Computed values

Calculations on phenacite-type Ge3N4 with PBE0@PBE yield a computed Eg^dir of 4.014 eV.

With HSE06 hybrid DFT, we obtain for ordered PbS0.5Se0.5 [R-3m] (pressurized to 2 GPa) a computed Eg^dir of 0.794 eV. When PbS0.5Se0.5 (alloy, Fm-3m) at ambient pressure is measured, the band gap is 0.33 eV (300 K).

With HSE06@PBE, we obtain for defect chalcopyrite Ga2CdSe4 [I-4] a computed Eg^dir of 2.099 eV. Measurements on it find a smallest direct gap of 2.32 eV (thiogallate, 300 K, allowed transition, optical).

Calculations on Zn2SeTe [P-4m2] (+2% uniaxial strain along [110]) with HSE06@PBE yield a computed Eg^dir of 1.641 eV. Experimentally, unstrained ZnSe0.5Te0.5 (alloy, F-43m) has a band gap of 2.12 eV.

With MS2, we obtain for ZnTe a computed Eg^dir of 1.608 eV. In experiments on it, the band gap is 2.26 eV (298 K).

With r2SCAN+rVV10, we obtain for LaLuTa2O8 [C2] (-3.6% biaxial strain in the (100) plane) a computed Eg^dir of 4.419 eV.

With TPSS, we obtain for a nanosheet of As4Se4BrClI2 (uniaxial strain of +2.25% parallel to the shortest primitive vector, no Poisson relaxation) a computed Eg^dir of 1.456 eV.

Calculations on AlGa3PAs3 [Amm2] (ε_[010] = +0.8%, uniaxial) with HSE06@PBE yield a computed Eg^dir of 1.394 eV.